Formula & Space group & System & Theory & Remark & Result & expt. \\
\hline
LaY$_{2}$LuO$_{6}$ & P3m1 & - & MACE-MPA-0 (machine-learned potential) & - & volume 14.2 Å^3/atom & - \\
CdHg2ZnS4 & Amm2 & +4.5% biaxial strain in the (100) plane & Stillinger-Weber (force field) & - & volume 24.9 Å^3/atom & - \\
Sr2ZrPbO6 & Amm2 & - & GGA-PBE & - & volume 15.5 Å^3/atom & - \\
gallium bismuthide & F-43m & with the lattice vectors of GaSb & LDA & doubtful & density of states within about 0.2 eV of the Fermi energy 0.076 states/eV per atom & - \\
PdNiSi & P3m1 & - & MACE-MPA-0 (machine-learned potential) & - & volume 13.5 Å^3/atom & - \\
Cd$_{3}$Zn$_{3}$SeTe$_{5}$ & Cm & - & PET-OMat-S (machine-learned potential) & - & lowest zone-center optical phonon frequency (negative if imaginary) 27.34 cm-1 & - \\
3C-SiC & F-43m & -2% biaxial strain in the (001) plane & EDIP (force field) & without LO-TO splitting & highest phonon wavenumber at q = 0 (without LO–TO splitting) 1119 cm-1 & unstrained SiC (3C (zinc blende), F-43m): highest zone-centre phonon = 797.5 cm⁻¹ (292 K, FTIR reflectance) \\
Sm$_{6}$Co$_{2}$In & Immm & - & GGA-PBE & - & volume 26.7 Å^3/atom & - \\